Calculations on VN2F4 [#2] with r2SCAN+D3(BJ) yield an atomic volume of 15.2 Å³/atom. With DFT-PBEsol, we obtain for Sn3InO [#221] (ε_biax = -1% in the (001) plane) an atomic volume of 22.3 Å³/atom. With DFT-PBEsol, we obtain for NiSnF6 [#148] (under 5 GPa pressure) an atomic volume of 11.6 Å³/atom. Measurements on NiSnF6 (R-3) at ambient pressure find a volume of 13.18 Å³/atom (diffraction). With r2SCAN+D3(BJ), we obtain for ordered PtSe1.2Te0.8 [#156] an atomic volume of 22.1 Å³/atom.